DFT results

PtFe3 (R-3m)
functional: PBE
computed band gap: 0.00 eV

Ga2BP3 (Imm2), +3% biaxial strain parallel to (001), zero out-of-plane strain
functional: RPBE
computed band gap: 0.82 eV

Ag2ZnSnS4 (I-42m), [110], [001] shear strain component = +5.4%
functional: HSE06
computed band gap: 1.19 eV

Cu2CN2 (I4/mmm)
functional: B3LYP
computed band gap: 2.08 eV

GeBiAsTe4 (I-4m2), on the lattice of GeBiSbTe4
functional: revTPSS
computed band gap: 0.00 eV

In2GaAs3 (I-4m2), +3% biaxial strain in the (001) plane, other dimensions held
functional: PBEsol
computed band gap: 0.00 eV

AlGaN2 (P3m1)
functional: GW (G₀W₀@PBE)
computed band gap: 4.06 eV

θ-Al2O3 (C2/m), +4.5% uniaxial strain along [010]
functional: PBE0@PBE
computed band gap: 6.74 eV
experiment: unstrained Al2O3 (θ, C2/m): band gap 7.4 eV

HgZn3Se2Te2 (Pmm2), under biaxial strain of -0.5% in the (001) plane
functional: HSE06@PBE
computed band gap: 1.08 eV

PbSi2CGe2 (Imm2)
functional: PBE
computed band gap: 0.00 eV

β-FeB (Pnma), -2.25% biaxial strain in the (001) plane, other dimensions held
functional: PBE
computed band gap: 0.00 eV
experiment: unstrained FeB (Pnma): band gap 0 eV (a metal, no gap)

TiHf2NbO8 (Cmm2), [001], [100] shear strain component = +4.5%
functional: vdW-DF2
computed band gap: 0.00 eV

LuYN2 (P-6m2), pressurized to 5 GPa
functional: revPBE
computed band gap: 0.61 eV

MgCd3Zn2S6 (P3m1), +2% biaxial strain parallel to (0001), zero out-of-plane strain
functional: HSE06@PBE
computed band gap: 2.30 eV

TaVW2 (Pmmm)
functional: optB88-vdW
computed band gap: 0.00 eV

MgZn (P6_3/mmc), under biaxial strain of +1% in the (0001) plane
functional: PBEsol
computed band gap: 0.00 eV
experiment: unstrained MgZn (oP4 (AuCd type), Pmma): band gap 0 eV (a metal, no gap)

Ag5AuSn2 (Amm2)
functional: PBE
computed band gap: 0.00 eV

orthorhombic perovskite BaPbO3
functional: HSE06@PBE
remark: doubtful: the step to a band edge, which was taken from another method's bands, may not hold here
computed band gap: 0.38 eV

TiOHCl (Pmm2), +1.6% biaxial strain in the (001) plane, other dimensions held
functional: LDA
computed band gap: 0.00 eV

Li2TaSbO6 (R3), pressurized to 12 GPa
functional: GW (G₀W₀@PBE)
computed band gap: 5.12 eV

Cs3Sb (Fm-3m), pressurized to 2 GPa
functional: HSE06
computed band gap: 1.35 eV
experiment: Cs3Sb (alloy, Fd-3m) at ambient pressure: band gap 1.6 eV (300 K)

ScIn2GaN4 (Cmmm), under uniaxial strain of +2.25% in the [001] direction, other dimensions fixed
functional: LDA
computed band gap: 0.28 eV

Y2Al5BN8 (P3m1)
functional: HSE06
computed band gap: 2.59 eV

Sn3S2Se (Immm)
functional: PBEsol
remark: doubtful: the gap is so narrow that the bands may be crossed or inverted
computed band gap: 0.07 eV